{"formula": "tetragonal Rb₂AuH₅", "sg": "I4mm", "xc": "HISS", "calculated smallest valence-to-conduction band gap at the same k-point [eV]": 2.859}
{"formula": "β-PbO₂", "sg": "P4₂/mnm", "case": "(100)-plane biaxial strain: -1.2%", "xc": "DFT-LDA", "remark": "without LO-TO splitting", "top zone-centre optical mode [cm⁻¹]": 638, "measured": "unstrained PbO2 (P42/mnm): highest zone-centre phonon 653 cm⁻¹ (Raman)"}
{"formula": "rhombohedral ordered In₀.₄Ga₀.₆P₀.₈Sb₀.₂", "sg": "R3m", "case": "(0001)-plane biaxial strain: -0.8%", "xc": "HSE06 hybrid DFT", "average volume per atom [Å³ per atom]": 23.9}
{"formula": "monoclinic Pb₂Sn₂HgS₅", "sg": "Cm", "xc": "DFT (PBEsol)", "calculated Eg [eV]": 0.37}
{"formula": "monoclinic SbSeCl", "sg": "C2/m", "xc": "rVV10", "minimum optical phonon frequency ω_min at the Γ point (imaginary modes negative) [cm⁻¹]": 46.72}
{"formula": "trigonal Li₂H₆PtO₆", "sg": "P-3", "case": "(0001)-plane biaxial strain: -2.25%", "xc": "GW (G₀W₀@HSE06)", "calculated Eg [eV]": 6.12}
{"formula": "H-LaBO3", "sg": "P21/m", "xc": "r2SCAN meta-GGA", "bulk modulus K [GPa]": 111}
{"formula": "hexagonal NaPt₃B", "sg": "P6/mmm", "xc": "DFT (PBEsol)", "300 K lattice-scattering resistivity in the basal plane [μΩ cm]": 8.948, "phonon-limited resistivity along the c axis at 300 K [μΩ cm]": 6.295, "electron-phonon interaction constant lambda": 0.213, "electronic MFP λe (T = 300 K) [nm]": 17.17}
{"formula": "L21 MnIr₂Al", "xc": "DFT (PBEsol)", "near-Fermi-level density of states (DOS, window half-width ≈ 0.2 eV) [states/eV per atom]": 0.603, "Fermi velocity averaged over the Fermi surface [10⁵ m/s]": 2.457, "spin polarization near the Fermi level [%]": 97.92, "highest spin magnetic moment among all atomic sites [Bohr magnetons]": 3.366}
{"formula": "tetragonal Zn₃TiRh₄", "sg": "P4/mmm", "case": "in the Al₃TiRh₄ lattice", "xc": "r2SCAN meta-GGA", "mean nearest-neighbour (NN) spacing [Å]": 2.603, "Zn-site bond length averaged over the 8 nearest neighbours [Å]": 2.604}
{"formula": "cubic Hf₃SiC", "sg": "Pm-3m", "xc": "DFT (PBEsol)", "minimum optical phonon frequency ω_min at the Γ point (imaginary modes negative) [cm⁻¹]": 39.87}
{"formula": "rhombohedral MgSe", "sg": "R3m", "case": "uniaxial strain ε = -1.6% along [1-100]", "xc": "MS-PBEl", "calculated Eg [eV]": 3.45, "measured": "unstrained MgSe (zincblende, F-43m): band gap 4.0 eV"}
{"formula": "SrCaAg2Au2Si4", "sg": "C222", "xc": "MACE-MPA-0 (machine-learned potential)", "enthalpy of formation [eV atom⁻¹]": -0.40}
{"formula": "tetragonal InSn", "sg": "P4/mmm", "case": "uniaxial [100] strain of +2%, laterally clamped", "xc": "optPBE-vdW", "calculated Eg [eV]": 0.00, "measured": "unstrained InSn (phase not stated): band gap 0 eV (a metal, no gap)"}
{"formula": "tetragonal TaCu₅", "sg": "P4/mmm", "xc": "r2SCAN meta-GGA", "average volume per atom [Å³ per atom]": 12.6}
{"formula": "cubic TiMo₃", "sg": "Fm-3m", "xc": "r2SCAN meta-GGA", "near-Fermi-level density of states (DOS, window half-width ≈ 0.2 eV) [states/eV per atom]": 0.782, "Fermi velocity averaged over the Fermi surface [10⁵ m/s]": 5.700, "Drude ħω_p (rms average over x, y and z) [eV]": 7.435, "ρ0λ averaged over transport directions [10⁻¹⁶ Ω m²]": 6.432}